{"compound": "trigonal HfNbSi2C4", "space_group": "P3m1", "method": "DFT-HSE06", "remark": "without LO-TO splitting", "top optical phonon [cm⁻¹]": 828}
{"compound": "tetragonal BaPtZn3", "space_group": "I4mm", "method": "DFT-PBEsol", "remark": "without LO-TO splitting", "top optical phonon [cm⁻¹]": 172}
{"compound": "tetragonal NaBHfO4", "space_group": "I-4", "method": "DFT-PBEsol", "remark": "without LO-TO splitting", "top optical phonon [cm⁻¹]": 936}
{"compound": "1T-palladium diselenide", "space_group": "P-3m1", "system": "+1.5% [0001]/[1-100] shear strain", "expt.": "unstrained PdSe2 (orthorhombic puckered pentagonal layered, Pbca): highest zone-centre phonon = 271.5 cm⁻¹ (300 K, Raman)", "method": "DFT-HSE06", "remark": "without LO-TO splitting", "top optical phonon [cm⁻¹]": 248}
{"compound": "tetragonal KGaTe2", "space_group": "I-42d", "method": "DFT-r2SCAN", "remark": "without LO-TO splitting", "top optical phonon [cm⁻¹]": 212}
{"compound": "IrAg2CuAl4", "space_group": "P3m1", "method": "DFT-HSE06", "remark": "without LO-TO splitting", "top optical phonon [cm⁻¹]": 375}
{"compound": "rhombohedral Mg2CdHg4S7", "space_group": "R3m", "system": "under biaxial strain of +1.5% in the (0001) plane, other dimensions fixed", "method": "DFT-r2SCAN", "remark": "without LO-TO splitting", "top optical phonon [cm⁻¹]": 368}
{"compound": "tetragonal PtAu4", "space_group": "I4/m", "method": "DFT-r2SCAN", "remark": "without LO-TO splitting", "top optical phonon [cm⁻¹]": 137}
{"compound": "rhombohedral vanadium(IV) telluride (VTe2)", "space_group": "R3m", "system": "fixed TaTe2 cell", "method": "rVV10", "remark": "without LO-TO splitting", "top optical phonon [cm⁻¹]": 258}
{"compound": "trigonal TaWS2Se2", "space_group": "P3m1", "system": "biaxial ε∥ = +2%, (0001) plane", "method": "rVV10", "remark": "without LO-TO splitting", "top optical phonon [cm⁻¹]": 374}
{"compound": "trigonal TaMoSe2Te2", "space_group": "P3m1", "system": "biaxial ε∥ = +0.8%, (0001) plane", "method": "rVV10", "remark": "without LO-TO splitting", "top optical phonon [cm⁻¹]": 288}
{"compound": "tetragonal Na2HgSe2", "space_group": "I4/mmm", "method": "DFT-PBEsol", "remark": "without LO-TO splitting", "top optical phonon [cm⁻¹]": 257}
{"compound": "LiYCl4", "space_group": "C2/m", "method": "vdW-DF-cx", "remark": "without LO-TO splitting", "top optical phonon [cm⁻¹]": 334}
{"compound": "monoclinic LaAlSeS", "space_group": "Pm", "system": "biaxial ε∥ = -1.6%, (001) plane", "method": "HISS", "remark": "without LO-TO splitting", "top optical phonon [cm⁻¹]": 345}
{"compound": "SnPAsO6", "space_group": "P312", "method": "SOGGA", "remark": "without LO-TO splitting", "top optical phonon [cm⁻¹]": 770}
{"compound": "tetragonal LaCoAs", "space_group": "I4_1md", "system": "fixed LaRhAs cell", "method": "DFT-HSE06", "remark": "without LO-TO splitting", "top optical phonon [cm⁻¹]": 243}
{"compound": "tetragonal AuIn5S4Se4", "space_group": "P-42m", "method": "DFT-r2SCAN", "remark": "without LO-TO splitting", "top optical phonon [cm⁻¹]": 319}
{"compound": "gamma-Si3N4", "space_group": "Fd-3m", "system": "+3% biaxial strain in the (111) plane", "expt.": "unstrained Si3N4 (P63/m): highest zone-centre phonon = 1047 cm⁻¹ (Raman)", "method": "non-SCC DFTB (tight binding)", "remark": "without LO-TO splitting", "top optical phonon [cm⁻¹]": 751}
{"compound": "orthorhombic TiAgB", "space_group": "Cmcm", "method": "DFT-r2SCAN", "remark": "without LO-TO splitting", "top optical phonon [cm⁻¹]": 846}
{"compound": "hexagonal Ag2SbTe", "space_group": "P-6m2", "method": "DFT-PBEsol", "remark": "without LO-TO splitting", "top optical phonon [cm⁻¹]": 168}
{"compound": "monoclinic LiC2S2", "space_group": "C2/m", "method": "vdW-DF3-opt1", "remark": "without LO-TO splitting", "top optical phonon [cm⁻¹]": 1463}
{"compound": "tetragonal Co3Cu", "space_group": "I4/mmm", "method": "DFT-r2SCAN", "remark": "without LO-TO splitting", "top optical phonon [cm⁻¹]": 272}
{"compound": "cubic CaMgAgY", "space_group": "F-43m", "system": "+2.4% strain applied along the [110] axis", "method": "DFT-r2SCAN", "remark": "without LO-TO splitting", "top optical phonon [cm⁻¹]": 231}
{"compound": "cubic ScZrW4", "space_group": "F-43m", "method": "DFT-HSE06", "remark": "without LO-TO splitting", "top optical phonon [cm⁻¹]": 252}